DFT results

Compound & Space group & Case & Functional & Remark & Result & measured \\
\hline
ordered Ga$_{0.5}$Al$_{0.5}$As & Pmn2$_1$ & - & PBEsol & - & G$_{VRH}$ 40.02 GPa; isotropic Young's modulus in the Voigt–Reuss–Hill (VRH) scheme 101.0 GPa; Poisson's ratio from the Hill-averaged bulk and shear moduli 0.261; empirically estimated Vickers hardness 6.043 GPa; speed of sound (longitudinal, polycrystalline) 5.256 km/s & - \\
BaNi$_2$GeAs & C2/m & - & SevenNet-0 (machine-learned potential) & - & G$_{VRH}$ 19.10 GPa; isotropic Young's modulus in the Voigt–Reuss–Hill (VRH) scheme 51.79 GPa & - \\
RuW$_7$ & Im-3m & - & SevenNet-l3i5 (machine-learned potential) & - & G$_{VRH}$ 91.24 GPa; isotropic Young's modulus in the Voigt–Reuss–Hill (VRH) scheme 250.1 GPa; elastic constant C$_{11}$ 415.8 GPa; elastic constant C$_{12}$ 275.3 GPa; elastic constant C$_{44}$ 108.7 GPa & - \\
W2GeSiO8 & Cmm2 & - & MACE-MPA-0 (machine-learned potential) & - & G$_{VRH}$ 104.9 GPa; isotropic Young's modulus in the Voigt–Reuss–Hill (VRH) scheme 268.4 GPa; Poisson's ratio from the Hill-averaged bulk and shear moduli 0.280; speed of sound (longitudinal, polycrystalline) 6.621 km/s; transverse acoustic velocity v$_T$ in polycrystalline form 3.660 km/s; θ$_D$^el 553.7 K & - \\
CaF2 & Fm-3m & - & LDA+U & - & G$_{VRH}$ 47.11 GPa; isotropic Young's modulus in the Voigt–Reuss–Hill (VRH) scheme 122.5 GPa; elastic constant C$_{11}$ 185.0 GPa; elastic constant C$_{12}$ 60.46 GPa; elastic constant C$_{44}$ 39.04 GPa & shear modulus 42 GPa (cubic, polycrystal, 293 K), Young's modulus 110 GPa (295.5 K, Hill average of single-crystal constants), C11 170.78 GPa (single crystal, 293 K), C12 46 GPa (293 K), C44 33.9 GPa (fluorite, single crystal, 298 K) \\
hexagonal zinc telluride & P6$_3$mc & - & PBEsol & - & G$_{VRH}$ 23.57 GPa; isotropic Young's modulus in the Voigt–Reuss–Hill (VRH) scheme 61.40 GPa; elastic constant C$_{11}$ 85.87 GPa; elastic constant C$_{12}$ 39.09 GPa; elastic constant C$_{13}$ 28.77 GPa & ZnTe (F-43m): shear modulus 23.5 GPa, Young's modulus 61.1 GPa \\
ZrSiC$_2$ & R3m & - & PET-MAD-S 1.6+D3(BJ) (machine-learned potential) & doubtful: the cell is unstable against strain in DFT & G$_{VRH}$ 59.37 GPa; isotropic Young's modulus in the Voigt–Reuss–Hill (VRH) scheme 158.4 GPa; elastic constant C$_{11}$ 278.1 GPa; elastic constant C$_{12}$ 74.48 GPa; elastic constant C$_{13}$ 96.53 GPa; elastic constant C$_{33}$ 352.4 GPa & - \\
CoAgAl$_2$ & P4/mmm & - & PET-OMat-S (machine-learned potential) & - & G$_{VRH}$ 50.62 GPa; isotropic Young's modulus in the Voigt–Reuss–Hill (VRH) scheme 132.5 GPa; elastic constant C$_{11}$ 188.6 GPa; elastic constant C$_{12}$ 92.40 GPa; elastic constant C$_{13}$ 94.22 GPa; elastic constant C$_{33}$ 123.9 GPa & - \\
LiGaSSe & I2$_1$2$_1$2$_1$ & - & SevenNet-0 (machine-learned potential) & - & G$_{VRH}$ 17.10 GPa; isotropic Young's modulus in the Voigt–Reuss–Hill (VRH) scheme 44.05 GPa; Poisson's ratio from the Hill-averaged bulk and shear moduli 0.288; speed of sound (longitudinal, polycrystalline) 4.052 km/s; transverse acoustic velocity v$_T$ in polycrystalline form 2.211 km/s; θ$_D$^el 260.9 K & - \\
Ga$_5$AlSb$_6$ & Cm & - & PET-OMat-S+D3(BJ) (machine-learned potential) & - & G$_{VRH}$ 30.06 GPa; isotropic Young's modulus in the Voigt–Reuss–Hill (VRH) scheme 74.88 GPa; Poisson's ratio from the Hill-averaged bulk and shear moduli 0.246; empirically estimated Vickers hardness 4.539 GPa; speed of sound (longitudinal, polycrystalline) 4.099 km/s; transverse acoustic velocity v$_T$ in polycrystalline form 2.380 km/s & - \\
SrBaOsO$_4$ & I4mm & - & MACE-MPA-0 (machine-learned potential) & - & G$_{VRH}$ 37.85 GPa; isotropic Young's modulus in the Voigt–Reuss–Hill (VRH) scheme 102.5 GPa; elastic constant C$_{11}$ 149.6 GPa; elastic constant C$_{12}$ 111.6 GPa; elastic constant C$_{13}$ 83.17 GPa; elastic constant C$_{33}$ 201.7 GPa & - \\
MgGa$_2$As$_2$ & R-3m & - & PET-MAD-S 1.6 (machine-learned potential) & - & G$_{VRH}$ 35.90 GPa; isotropic Young's modulus in the Voigt–Reuss–Hill (VRH) scheme 90.82 GPa; elastic constant C$_{11}$ 117.7 GPa; elastic constant C$_{12}$ 37.90 GPa; elastic constant C$_{13}$ 37.48 GPa; elastic constant C$_{33}$ 117.9 GPa & - \\
TaW$_6$ & Fmmm & - & SevenNet-l3i5 (machine-learned potential) & - & G$_{VRH}$ 77.70 GPa; isotropic Young's modulus in the Voigt–Reuss–Hill (VRH) scheme 214.1 GPa & - \\
Ga$_5$Sb$_4$Bi & Cm & - & PET-OMat-S (machine-learned potential) & - & G$_{VRH}$ 26.74 GPa; isotropic Young's modulus in the Voigt–Reuss–Hill (VRH) scheme 65.87 GPa; Poisson's ratio from the Hill-averaged bulk and shear moduli 0.232; speed of sound (longitudinal, polycrystalline) 3.684 km/s; transverse acoustic velocity v$_T$ in polycrystalline form 2.176 km/s; θ$_D$^el 229.2 K & - \\
Ni3Zn3Ge2 & Pm & - & PET-OMat-S (machine-learned potential) & - & G$_{VRH}$ 32.10 GPa; isotropic Young's modulus in the Voigt–Reuss–Hill (VRH) scheme 88.44 GPa; Poisson's ratio from the Hill-averaged bulk and shear moduli 0.378; speed of sound (longitudinal, polycrystalline) 4.449 km/s; transverse acoustic velocity v$_T$ in polycrystalline form 1.974 km/s; θ$_D$^el 281.8 K & - \\
gallium oxide & R-3 & - & SevenNet-0 (machine-learned potential) & - & G$_{VRH}$ 70.62 GPa; isotropic Young's modulus in the Voigt–Reuss–Hill (VRH) scheme 184.4 GPa; elastic constant C$_{11}$ 322.6 GPa; elastic constant C$_{12}$ 148.5 GPa; elastic constant C$_{13}$ 75.27 GPa; elastic constant C$_{33}$ 225.6 GPa & Ga2O3 (C2/m): Young's modulus 209.3 GPa (single crystal, resonant ultrasound spectroscopy); Ga2O3 (β, C2/m): shear modulus 88 GPa (Voigt average from measured single-crystal stiffnesses) \\
Fe$_2$Pt$_2$PdNi$_3$ & Pmm2 & - & EAM (force field) & - & G$_{VRH}$ 53.42 GPa; isotropic Young's modulus in the Voigt–Reuss–Hill (VRH) scheme 146.1 GPa & - \\
Re$_3$P & I-42m & - & PET-OMat-S (machine-learned potential) & - & G$_{VRH}$ 88.71 GPa; isotropic Young's modulus in the Voigt–Reuss–Hill (VRH) scheme 240.1 GPa; elastic constant C$_{11}$ 440.8 GPa; elastic constant C$_{12}$ 244.4 GPa; elastic constant C$_{13}$ 180.4 GPa; elastic constant C$_{33}$ 385.0 GPa & - \\
La$_2$RuAlO$_6$ & P4/mmm & - & PET-OMat-S (machine-learned potential) & - & G$_{VRH}$ 71.52 GPa; isotropic Young's modulus in the Voigt–Reuss–Hill (VRH) scheme 190.6 GPa; elastic constant C$_{11}$ 276.7 GPa; elastic constant C$_{12}$ 170.5 GPa; elastic constant C$_{13}$ 107.2 GPa; elastic constant C$_{33}$ 385.8 GPa & - \\
ordered KMg$_{0.5}$Zn$_{0.5}$H$_3$ & Fm-3m & - & PET-OMat-S (machine-learned potential) & - & G$_{VRH}$ 30.28 GPa; isotropic Young's modulus in the Voigt–Reuss–Hill (VRH) scheme 72.01 GPa; elastic constant C$_{11}$ 63.50 GPa; elastic constant C$_{12}$ 26.16 GPa; elastic constant C$_{44}$ 41.87 GPa & - \\
cubic perovskite thallium manganese fluoride & - & with the lattice vectors of KMnF$_3$ & PBE & - & G$_{VRH}$ 26.04 GPa; isotropic Young's modulus in the Voigt–Reuss–Hill (VRH) scheme 70.18 GPa; elastic constant C$_{11}$ 118.3 GPa; elastic constant C$_{12}$ 55.87 GPa; elastic constant C$_{44}$ 23.06 GPa; maximum local spin moment 4.194 μB & unstrained TlMnF3 (Pm-3m): ordered moment 4.9 μB (for Mn, neutron powder diffraction) \\
PbSrSn$_2$O$_6$ & P4/mmm & - & SevenNet-0 (machine-learned potential) & - & G$_{VRH}$ 78.87 GPa; isotropic Young's modulus in the Voigt–Reuss–Hill (VRH) scheme 200.2 GPa; elastic constant C$_{11}$ 270.3 GPa; elastic constant C$_{12}$ 82.10 GPa; elastic constant C$_{13}$ 81.43 GPa; elastic constant C$_{33}$ 268.4 GPa & - \\
PbZrO$_2$Se & P4/mmm & with the lattice vectors of BaZrO$_2$Se & PBEsol & - & G$_{VRH}$ 48.98 GPa; isotropic Young's modulus in the Voigt–Reuss–Hill (VRH) scheme 125.0 GPa; elastic constant C$_{11}$ 204.6 GPa; elastic constant C$_{12}$ 78.95 GPa; elastic constant C$_{13}$ 24.98 GPa & - \\
zinc-blende InSb & F-43m & - & PBE & doubtful & G$_{VRH}$ 18.49 GPa; isotropic Young's modulus in the Voigt–Reuss–Hill (VRH) scheme 47.47 GPa; elastic constant C$_{11}$ 53.20 GPa; elastic constant C$_{12}$ 28.36 GPa; elastic constant C$_{44}$ 24.14 GPa; Poisson's ratio from the Hill-averaged bulk and shear moduli 0.284 & shear modulus 22.1 GPa (isotropic average of measured elastic constants), Young's modulus 61.9 GPa (zincblende, isotropic polycrystal average), C11 67.2 GPa (zincblende, 298 K), C12 36.7 GPa (zincblende, 298 K), C44 30.2 GPa (ZnS type, single crystal, adiabatic), Poisson's ratio 0.27 (sphalerite) \\